First-principles data

Crystal	Space group	System	Functional	Remark	Theoretical minimum vertical band gap [eV]	measured
2H-WSe2	P63/mmc	-3.6% biaxial strain in the (0001) plane	GFN1-xTB (tight binding)	-	1.736	WSe2 (P63/mmc): smallest direct gap = 1.69 eV (as the energy of the A exciton, extrapolated to 0 K, by reflectance contrast spectroscopy, on a flake 20 nm thick)
monoclinic BiSbSe3	C2/m	-	HSE	doubtful: the step to a band edge, which was taken from another method's bands, may not hold here	0.507	-
PbGeC2	P-4m2	+1% uniaxial strain along [110]	GGA-PBE	doubtful: the gap is so narrow that the bands may be crossed or inverted	0.045	-
InAlN2	P3m1	+0.75% uniaxial strain along [1-100]	HSE06@PBE	-	2.063	Al0.5In0.5N (alloy, wurtzite, P63mc): optical gap = 2.56 eV (film, sputtered on sapphire, degenerate n-type 10^20-10^21 cm-3, Burstein-Moss shifted)
tetragonal Al3N11Si6	P4bm	-	HSE06@PBE	-	2.471	-
GaAlSb2	P3m1	-	HSE06@PBE	-	0.791	-
rhombohedral AlO3Sc	R3c	-	r²SCAN	-	5.384	-
2H-CSi	P6_3mc	(10-10) biaxial strain, ε = +0.75%	GW (G0W0 from PBEsol)	-	4.950	unstrained CSi (3C, F-43m): smallest direct gap = 5.8 eV (X5v-X1c critical point transition, assigned with band calculation, reflectivity)
wurtzite CdS	P6_3mc	applied [0001]–[1-100] shear of +6.75%	HSE06@PBE	-	2.015	unstrained CdS (P63mc): band gap = 2.4 eV (295 K)
cubic O3SrTi	-	(001) biaxial strain, ε = +0.5%	HSE	-	3.607	unstrained O3SrTi (cubic perovskite, Pm-3m): smallest direct gap = 3.77 eV (single crystal, 300 K, spectroscopic ellipsometry)
GeSb2Se4	R3m	-	DFT-LDA	-	0.394	-
rock-salt LiCl	Fm-3m	-	r²SCAN	-	7.263	band gap = 9.4 eV (NaCl structure)
trigonal S3SeZn4	P3m1	-	HSE06@PBE	-	2.743	-
rhombohedral Al3N8V3	R-3m	-	GGA-PBE	-	0.424	-
orthorhombic As2MgO8Si	Amm2	uniaxial strain ∥ [010]: -2%	HSE06@PBE	-	4.416	-
tetragonal O12SW3	P4mm	at p = 4 GPa	PBE0@PBE	-	3.078	-
Na4SSe	P4/mmm	+2% biaxial strain in the (001) plane, other dimensions held	PBE0@PBE	-	3.769	-
monoclinic HfO4Ti	C2/m	-	HSE	-	4.553	-
rhombohedral SSb2Te2	R3m	(0001) biaxial strain, ε = +1%	HSE06@PBE	-	0.556	-
SiGe3C4	P-43m	-	DFT-LDA	-	1.708	-
MoW3S2Se6	-	sheet	WC	-	1.601	-
CuPt-ordered AsGa2P	R3m	under uniaxial strain of +2% in the [11-20] direction, other dimensions fixed	GGA-PBE	-	0.530	GaP0.5As0.5 (alloy, F-43m): smallest direct gap = 2.04 eV (polycrystal, 1e+17 carriers per cm³, 300 K, electroreflectance)
orthorhombic As3Ga2In	Cmc2_1	-	revTPSS	-	0.387	-
orthorhombic Al2GaN3	Cmc2_1	applied [010]–[100] shear of +4.5%	PBE0@PBE	-	5.364	Al2GaN3 (alloy, P63mc): band gap = 4.87 eV (film, optical transmittance and reflectance)
SnS2	-	sheet, +1% uniaxial strain along a shortest lattice vector	PBEsol0	-	3.376	-
SSe3Sn2	-	freestanding sheet	PBE0@PBE	-	2.224	-
tetragonal perovskite O3PbTi	-	(100) biaxial strain, ε = +2.4%	HSE	-	3.713	-
monoclinic Cd2MgTe4Zn	Cm	(001) biaxial strain, ε = -2%	PBE0@PBE	-	2.455	-
tetragonal F2Zn	-	-	HSE06@PBE	-	5.998	band gap = 7.0 eV
tetragonal HfO8Zr3	P-4m2	uniaxial strain ∥ [001]: -2.4%	DFT-LDA	-	3.877	-
orthorhombic O4TaY	Cmmm	using the ScTaO4 cell parameters	HSE	-	4.455	unstrained O4TaY (C2/c): band gap = 5.0 eV (transmittance)
orthorhombic Cd2MgS3	Cmc2_1	-	GGA-PBEsol	-	1.736	-